DFT results

r2SCAN+SOC predicts that TiMoN2 (10-10) (#164) (12.3-Å-thick slab) has a work function of 3.8 eV.
GGA-PBEsol predicts that the (111) surface of L12 FeNi3 (Pm-3m) (4.0 Å film) has a work function of 5.1 eV.
PBEsol+D3(BJ) gives a (11-20)-oriented slab of CaSi2 (calcium disilicide) (around 12 angstroms thick, outermost calcium swapped out for barium) a work function of 3.0 eV.
GGA-PBEsol gives ordered WGe0.5Si1.5 (010) (#38) (9.1-Å-thick slab) a work function of 4.5 eV.
GGA-PBE gives a (0001)-oriented slab of Co (cobalt) (around 12 angstroms thick, outermost cobalt swapped out for ruthenium) a work function of 5.1 eV.
GGA-PBEsol gives NiAs-type SnCu (10-10) (7.1-Å-thick slab) a work function of 4.3 eV.
r²SCAN predicts that Ag2PdO2 (100) (#71) (10.7-Å-thick slab) has a work function of 4.9 eV.
LDA gives a (11-20)-oriented slab of CaMg (parent-cubic {110} orientation, thickness of about 7 Å, with replacement of the outermost calcium by strontium) a work function of 2.5 eV.
r²SCAN gives Cr3B4 (100) (#71) (4.3-Å-thick slab) (remark: doubtful) a work function of 4.8 eV. Measurements on Cr3B4 (Immm) find a work function of 3.12 eV (extrapolated to 0 K from linear high-temperature dependence).
r2SCAN+rVV10 gives the (10-10) facet of NiAl (nickel monoaluminide) (#166) (3.9-Å-thick slab) a work function of 4.6 eV. In the lab, NiAl (Pm-3m) shows a work function of 4.8 eV (single crystal, (110) face).
WC predicts that Co2NiSi6 (100) (#71) (3.8-Å-thick slab) has a work function of 4.6 eV.
r²SCAN predicts that AlW2 (001) (#69) (6.5-Å-thick slab) has a work function of 5.8 eV.
LDA gives a 2D form of LaTe3 (lanthanum tritelluride) (#63) (2-layer slab) a work function of 5.4 eV. Experimentally, LaTe3 (Cmcm) has a work function of 4.7 eV (film, 20 nm, (010) face, Kelvin probe force microscopy immediately after exfoliation).
GGA-PBEsol gives pyrite-type platinum diphosphide (001) (#205) (8.6-Å-thick slab) a work function of 5.3 eV.
GGA-PBE predicts that TiWNi2 (110) (#123) (5.6-Å-thick slab) has a work function of 3.6 eV.
GGA-PBE predicts that Th2S3-type titanium(III) oxide (001) (16.4-Å-thick slab) has a work function of 3.4 eV. Experiment gives Ti2O3 (R-3c) a work function of 3.9 eV (single crystal, (10-12) face, UHV cleaved).
GGA-PBEsol gives the (10-10) surface of HfSi (P63/mmc) (12.9 Å film) a work function of 4.6 eV.
GGA-PBE predicts that the (110) surface of bct Sn (I4/mmm) (5.0 Å film) has a work function of 4.2 eV. As measured, Sn (β (white), I41/amd) has a work function of 4.42 eV (photoelectric).
revPBE gives Ta2Co (101) (#140) (5.8-Å-thick slab) a work function of 3.6 eV.
r²SCAN gives Ag3In (10-10) (#164) (7.8-Å-thick slab) a work function of 4.2 eV.
r²SCAN gives the (100) surface of Sc4AlN5 (C2/m) (9.0 Å film) a work function of 3.4 eV.
RPBE gives ordered Zr0.5Ti0.5Si2 (010) (#38) (7.2-Å-thick slab) a work function of 4.2 eV.
GGA-PBE gives Nb3WSi8 (010) (#71) (8.1-Å-thick slab) a work function of 4.2 eV.
LDA gives LiCoAs (001) (#129) (12.1-Å-thick slab) (remark: doubtful) a work function of 3.1 eV.